First-principles data

We ran r²SCANh on Be<sub>4</sub>B<sub>6</sub>O<sub>13</sub> [I-43m, #217] and found that its atomic volume is 7.3 A^3/atom. When ordered Ge<sub>0.75</sub>Si<sub>0.25</sub>O<sub>2</sub> [Cmmm, #65] is calculated with r2SCAN, the atomic volume is 8.9 A^3/atom. When AgMg<sub>2</sub>InS<sub>4</sub> [Cm, #8] is calculated with r2SCAN, the net magnetic moment μ is 0.00 μ_B/atom. When SrMgO2 [Pnma] is calculated with r2SCAN, the net magnetic moment μ is 0.00 μ_B/atom. When VNiSi [P-62m, #189] (spin-restricted) is calculated with r2SCAN, the density is 6.38 g cm⁻³, the cohesive energy is 5.20 eV atom⁻¹ and the N(E<sub>F</sub>) is 1.235 per eV per atom. We ran r²SCAN+rVV10 on the Hg<sub>2</sub>Cd<sub>2</sub>TeSe<sub>3</sub>(101) surface [C2, #5] and found that its surface energy is 0.43 J/m^2. When W<sub>3</sub>Ni<sub>4</sub>Pt<sub>2</sub> [Immm, #71] is calculated with r2SCAN, the bulk modulus B<sub>0</sub> is 288 GPa. When ScSbO4 [I41md] is calculated with r²SCAN+rVV10, the conduction-band effective mass is 0.38 m0. We ran PBEsol on Pt3Si [Pnma] and found that its bulk modulus B<sub>0</sub> is 216 GPa. We ran r2SCAN on the Ga<sub>4</sub>GeBiAs<sub>2</sub>(010) surface [Pmm2, #25] (remark: on the GaAs side of (010), O next to Ga, H to As) and found that its r2SCAN H<sub>2</sub>O(g) dissociative chemisorption barrier is 0.35 eV, its H<sub>2</sub>O dissociation barrier relative to the adsorbed molecule at the r2SCAN level is 0.94 eV, its r2SCAN transition-state energy for H<sub>2</sub>O dissociation is 0.35 eV and its r2SCAN energy of H<sub>2</sub>O fragments coadsorbed on neighboring sites is -0.32 eV. When ScHfO<sub>3</sub>F [P2<sub>1</sub>/c, #14] is calculated with HSE06, the computed electronic band gap is 5.49 eV. When the MgPdCd<sub>2</sub>(112) surface [I4/mmm, #139] (slab: large) is calculated with RPBE, the RPBE adsorption energy of H is 0.12 eV, the CO adsorption energy (RPBE) is -0.60 eV and the relative adsorption energy E<sub>ad</sub>(H) − E<sub>ad</sub>(CO) at the RPBE level is 0.72 eV. We ran r2SCAN on Ti<sub>17</sub>TaIr<sub>18</sub> [P4/mmm, #123] and found that its E<sub>form</sub> is -0.93 eV atom⁻¹. When KCd2AlO4 [I-42m] is calculated with r2SCAN, the net magnetic moment μ is 0.00 μ_B/atom. We ran r²SCAN+rVV10 on HfCu2As2 [P-3m1] and found that its E<sub>form</sub> is -0.52 eV atom⁻¹. When LiZn<sub>6</sub>Al<sub>17</sub>Te<sub>32</sub> [P1, #1] is calculated with HSE06, the computed electronic band gap is 2.16 eV. We ran HSE06 on Sr<sub>4</sub>WO<sub>7</sub> [P2<sub>1</sub>, #4] and found that its computed electronic band gap is 4.39 eV. When BaGdO<sub>2</sub> [R-3m, #166] is calculated with r2SCAN, the atomic volume is 17.4 A^3/atom. We ran HSE06 on ordered Ga<sub>0.5</sub>Al<sub>1.5</sub>O<sub>3</sub> [R3, #146] and found that its computed electronic band gap is 6.82 eV. When Ga0.5Al1.5O3 (alloy, R-3c) is measured, the band gap is 7.88 eV (film, XPS energy-loss onset). We ran r²SCAN+U on brannerite CeTi<sub>2</sub>O<sub>6</sub> and found that its net magnetic moment μ is 0.00 μ_B/atom. We ran the study of a defect (r²SCAN, along one configuration coordinate) on Ni substituting for Cu (Ni<sub>Cu</sub>) in CuMgZnAlS<sub>4</sub> [I-4, #82] and found that its room-temperature linewidth of the acceptor emission band is 0.30 eV and its HR factor of the defect is 6.9. When the NaLi<sub>4</sub>Mg<sub>4</sub>Zn<sub>6</sub>Al<sub>5</sub>Te<sub>20</sub>(122) surface [I-4, #82] is calculated with r2SCAN (remark: may be polar), the surface energy is 0.41 J/m^2. When the NaTi<sub>12</sub>B<sub>6</sub>N<sub>6</sub>S<sub>6</sub>(0001) surface [P-62m, #189] is calculated with r2SCAN, the surface energy is 0.32 J/m^2. We ran r2SCAN on Zr<sub>6</sub>Pd<sub>7</sub>Sn<sub>10</sub> [C222, #21] and found that its E<sub>form</sub> is -0.69 eV atom⁻¹.